Simulation summary

1. CuIrPtRu (P4mm): GGA-PBEsol (remark: without LO-TO splitting) highest Γ-point phonon frequency 258 cm-1
2. TiTaRu2 (P-6m2): PET-OMAD-S (machine-learned potential) (remark: without LO-TO splitting) highest Γ-point phonon frequency 248 cm-1
3. nickeline (AsNi), -0.75% uniaxial strain along [0001]: CHGNet 0.3.0 (machine-learned potential) (remark: without LO-TO splitting) highest Γ-point phonon frequency 192 cm-1
4. C3Si2Ti (I-4m2): PET-OMat-S (machine-learned potential) (remark: without LO-TO splitting) highest Γ-point phonon frequency 792 cm-1
5. ZnO (F-43m), +1.2% biaxial strain in the (001) plane: PBE+D3 (remark: without LO-TO splitting) highest Γ-point phonon frequency 401 cm-1 [observed: ZnO (P63mc): highest zone-centre phonon = 552 cm⁻¹ (the silent B1 mode, at 10 K, by inelastic neutron scattering, on a single crystal)]
6. Lu (P6_3/mmc), +3% biaxial strain in the (0001) plane, other dimensions held: r²SCAN (remark: without LO-TO splitting) highest Γ-point phonon frequency 125 cm-1
7. GeSi (P-6m2): GGA-PBEsol (remark: without LO-TO splitting) highest Γ-point phonon frequency 462 cm-1 [observed: Si0.5Ge0.5 (diamond-type random alloy, Fd-3m): highest zone-centre phonon = 490 cm⁻¹ (film, 300 K, Raman scattering)]
8. rock-salt MgSe, +1.8% shear strain between [110] and [001]: GGA-PBEsol (remark: without LO-TO splitting) highest Γ-point phonon frequency 190 cm-1
9. AlGaN3Sc (P3m1): GGA-PBEsol (remark: without LO-TO splitting) highest Γ-point phonon frequency 704 cm-1
10. PtSiW (F-43m): GGA-PBEsol (remark: without LO-TO splitting) highest Γ-point phonon frequency 255 cm-1
11. CPbSc3 (Pm-3m): PET-OMAD-S (machine-learned potential) (remark: without LO-TO splitting) highest Γ-point phonon frequency 489 cm-1
12. rock-salt InP (Fm-3m): r²SCAN (remark: without LO-TO splitting) highest Γ-point phonon frequency 158 cm-1 [observed: InP (F-43m): highest zone-centre phonon = 304 cm⁻¹ (at room temperature, by Raman scattering, on a single crystal)]